DFT results

Cr2In2O7 (C2/m, #12) | r2SCAN+U | cell volume per atom: 13.1 Å³/atom
Y2CaBa2C3 (C2/m, #12) | r2SCAN meta-GGA | cell volume per atom: 23.8 Å³/atom
AlMnO3 (Pnma, #62) | r2SCAN meta-GGA | calculated band-gap energy: 1.51 eV
Ir2ZnMgBa4O12 (P21/m, #11) | r2SCAN meta-GGA | stabilisation energy of spiral magnetic order with respect to the lowest-energy collinear order: 1.7 meV per magnetic atom
lithiated spinel VLiO2 | r2SCAN meta-GGA | ΔH_f: -2.54 eV per atom
ReLiO4 (P63mc, #186) | r2SCANh | net magnetization: 0.00 Bohr magnetons per atom
Zr2CaCN2 (P-3m1, #164) | r2SCAN meta-GGA | ΔH_f: -1.49 eV per atom
Ra2Sb (I4/mmm, #139) | the RPA on formation and cohesion (on r2SCAN's orbitals) | formation energy E_f at the RPA level: -0.88 eV per atom | cohesive energy in the random-phase approximation: 2.71 eV per atom
Hf2TaC2N (P-3m1) | r2SCAN meta-GGA | B_0: 283 GPa
CoCrHoSi2 (P4/nmm, #129) | r2SCAN meta-GGA (remark: 4f moments left out) | net magnetization: 0.00 Bohr magnetons per atom
Au2PtHfSr (C2/m, #12), no spin | r2SCAN meta-GGA | ΔH_f: -0.92 eV per atom
Mn5Co2S8 (Cm, #8) | r2SCAN meta-GGA | rigidity modulus: 14 GPa | modulus of elasticity in tension: 39 GPa
MgMn2N2 (P42/nmc) | r2SCAN meta-GGA | calculated density: 4.42 g/cc | ΔE vs. competing phases: 135 meV per atom | energy of cohesion: 4.12 eV per atom
Co2NiGa2 (I4/mmm) | r2SCAN+rVV10 | net magnetization: 0.63 Bohr magnetons per atom
AlCo5Si2 (P4/mmm, #123) | r2SCAN meta-GGA | net magnetization: 0.75 Bohr magnetons per atom
CaCu5-type Ni5La (P6/mmm, #191), double counting: fixed, bands: r2scan, kelvin: 600 | r2SCAN+DMFT at 600 K with a fixed double counting, paramagnetic | DMFT spectral gap in the paramagnetic state: 0.0 eV | maximum single-axis long-lived local moment of the paramagnetic phase from DMFT: 0.20 μB; vs experiment: Ni5La (P6/mmm): band gap = 0 eV (a metal, no gap)
AlTe2I (I212121, #24) | r2SCAN meta-GGA | cell volume per atom: 40.4 Å³/atom
As2Te3 (P31, #144) | r2SCAN+rVV10 | calculated density: 5.78 g/cc | ΔE vs. competing phases: 55 meV per atom | energy of cohesion: 2.68 eV per atom; vs experiment: As2Te3 (C2/m): cohesive energy = 2.64 eV per atom (heats of formation); As2Te3 (monoclinic, C2/m): density = 6.25 g/cm³
In3Rh2Zr3 (P-62m, #189) | r2SCAN+DMFT at 600 K with a fixed double counting | magnetic-ion character at the poorer band edge in DMFT, set to 0 if gapless or if a wide band determines the gap: 0.00 %
In8Cd4Pt5 (Amm2, #38) | r2SCAN meta-GGA | net magnetization: 0.00 Bohr magnetons per atom
AuGeN (C2/m, #12) | r2SCAN meta-GGA | cell volume per atom: 15.2 Å³/atom
TcFe2O5 (P-3c1, #165) | r2SCAN+U | ΔH_f: -1.65 eV per atom
LaCmAu2 (Fm-3m, #225) | r2SCAN meta-GGA | ΔH_f: -0.80 eV per atom
CuCo2Y (R-3m, #166) | DFT (PBEsol) | B_0: 137 GPa
InGeTe2 (P-3m1, #164) | the learned potential PET-MAD, at its own relaxed structure and not DFT's | volume after relaxation with a machine learning potential: 31.33 Å³/atom | MLIP formation energy (MLIP-relaxed structures): -0.227 eV per atom | energy relative to competing phases from a machine-learning potential at its own optimized geometries: 86 meV per atom
Bi2Te3 (C2/m, #12), no spin | r2SCAN+rVV10 | cell volume per atom: 35.3 Å³/atom; vs experiment: Bi2Te3 (R-3m): volume = 33.87 Å³/atom (diffraction)
AlInSrO4 (P212121, #19) | r2SCAN+rVV10 | ΔH_f: -2.77 eV per atom
(111)-oriented VZrNd2O6 surface (P21/c, #14) | r2SCAN meta-GGA | surface energy σ: 1.38 J m⁻²
AlNiAsSe (P-3m1, #164) | r2SCAN+rVV10 | energy of cohesion: 4.03 eV per atom | N(E_F): 0.405 per eV per atom
Mg2BN2F (R-3m) | r2SCAN+rVV10 | B_0: 92 GPa
CrGa2ScSe6 (P3m1, #156) | r2SCAN+rVV10 | calculated density: 5.04 g/cc | ΔE vs. competing phases: 25 meV per atom | energy of cohesion: 4.06 eV per atom
CdI2-type HfTe2 | r2SCAN+D4 | calculated density: 7.62 g/cc | ΔE vs. competing phases: -133 meV per atom | N(E_F): 0.10 per eV per atom